Simulation summary

BaAlSi (P-6m2) / anisotropic Eliashberg theory in PBEsol / superconducting temperature by anisotropic Eliashberg theory: 3.7 K
LuMg2TaN4 (C2/c) / r2SCAN / density: 8.49 g/cm³ / energy above competing phases: 52 meV/atom / cohesive energy: 5.81 eV/atom
LaCuZnAs2 (Cm) / r2SCAN+rVV10 / density: 6.65 g/cm³ / energy above competing phases: 7 meV/atom / cohesive energy: 4.08 eV/atom
Ba2EuSbO6 (I4/m) / r2SCAN+rVV10 / volume: 15 Å³ per atom; vs observed: Ba2EuSbO6 (Fm-3m): volume 15.29 Å³/atom (diffraction)
KNi2Se3 (R-3m) / PBE / theoretical least direct gap: 0.35 eV
K3NaS2 (P4/nmm) / HSEsol / theoretical least direct gap: 3.27 eV / density: 1.88 g/cm³ / energy above competing phases: 33 meV/atom
γ-P3N5 (Imm2) / AFQMC on cohesion (with the RPA's size correction) / cohesive energy by AFQMC: 4.65 eV per atom / share of the cohesive energy that comes from correlation: 56 %
EuMn2Sb2 (P-3m1) / r2SCAN / volume: 27 Å³ per atom; vs observed: volume 27.71 Å³/atom (diffraction)
NiPt3O6 (Cmmm) / HSE06 / theoretical band gap: 1.1 eV
cubic rubidium calcium bromide / r2SCAN+rVV10 / formation energy: -2.2 eV per atom
rubidium lead trichloride (Cmcm) / r2SCAN+rVV10 / volume: 30 Å³ per atom
ZrTi2BeN (Cmcm) / r2SCAN / bulk modulus: 151 GPa
BeThF6 (I-4) / PBE0 / formation energy: -4.0 eV per atom
TlCuMn3S4 (Cmme), transition: Néel / r2SCAN fit to orders, mean field / mean-field Néel temperature by the fit to orders: 1602 K
calcium cyanamide (P3_121) / HSE06 / theoretical least direct gap: 5.82 eV
Eu3BO6 (Cmc2_1) / r2SCAN / magnetic moment: 1.8 μB per atom